Computed values

At the HSE06+D3 level, HgGaBr₄ (P1̄) shows a unit-cell parameter a of 6.855 Å, a b-axis length of 7.021 Å, a length of lattice vector c of 9.947 Å, a crystal density of 4.823 g/cm³, an average nearest-neighbor distance ⟨dNN⟩ of 2.382 Å and a minimum first-shell coordination distance d_min of Br of 2.311 Å.
According to r2SCAN meta-GGA, Mg₂ScNi₉ (R3̄m) (under biaxial strain of -1% in the (0001) plane) has a unit-cell parameter a of 4.687 Å, a length of lattice vector c of 23.52 Å, a crystal density of 6.922 g/cm³, an average nearest-neighbor distance ⟨dNN⟩ of 2.439 Å, a minimum first-shell coordination distance d_min of Sc of 2.706 Å and a maximum first-shell bond length around scandium of 3.359 Å.
According to DFT (PBEsol), KRuBi2O6 (R3) has a unit-cell parameter a of 5.766 Å, a length of lattice vector c of 15.64 Å, a crystal density of 7.235 g/cm³, an average nearest-neighbor distance ⟨dNN⟩ of 2.083 Å, a minimum first-shell coordination distance d_min of Bi of 2.226 Å and a maximum first-shell bond length around bismuth of 2.440 Å.
According to r2SCAN meta-GGA, antiperovskite Sr₃GeO (Pnma) (at a pressure of 4 GPa) has a unit-cell parameter a of 6.980 Å, a b-axis length of 9.892 Å, a length of lattice vector c of 6.997 Å, a crystal density of 4.832 g/cm³, an average nearest-neighbor distance ⟨dNN⟩ of 2.626 Å and a minimum first-shell coordination distance d_min of Ge of 3.122 Å. Measurements on Sr3GeO (Pnma) find a = 7.133, b = 10.097, c = 7.145 Å (diffraction, on the paper's own axes).